K2O9Si4 (P-1, #2) by DFT-HSE06 → volume 16.4 Å³/atom; vs measured: K2O9Si4 (P63/m): volume = 12.00 Å³/atom (diffraction)
CaO5Sr4 (C2/m, #12) by DFT-r2SCAN → volume 16.5 Å³/atom
SrZrSi2O7 (P21/c) by PBE0 → volume 13.4 Å³/atom; vs measured: volume = 13.28 Å³/atom (295 K, diffraction)
GeSeS (P21/c) by r2SCAN+rVV10 → volume 26.1 Å³/atom
HfTiAl (P63/mmc) by DFT-PBEsol → volume 17.8 Å³/atom
Al2CaS2Se2 (Fddd, #70), non-spin-polarized by r2SCAN+rVV10 → volume 23.1 Å³/atom
Tl2(IO3)3 (P-1) by DFT-r2SCAN → volume 17.6 Å³/atom
F48Ga7Ti8V (P-1, #2) by r2SCAN+U → volume 12.6 Å³/atom